SnSi$_{2}$GeO$_{8}$ (C2, No. 5), +3.6% [010] uniaxial strain; DFT-PBEsol; longest distance from O to its first shell of neighbours: 1.745 Å; mean transverse strain: -0.479 %
Bi$_{3}$Sb$_{3}$SeS$_{2}$Te$_{6}$, sheet; HSE06@PBE; computed smallest direct gap: 1.335 eV
hydrogen bromide phase III (Cmc2$_{1}$, No. 36); rev-vdW-DF2; volume: 21.8 Å³/atom [expt.: volume 23.36 Å³/atom (diffraction)]
GeSb2Se4 (I-4m2), at 4 GPa; PET-OMat-S (machine-learned potential); volume: 24.9 Å³/atom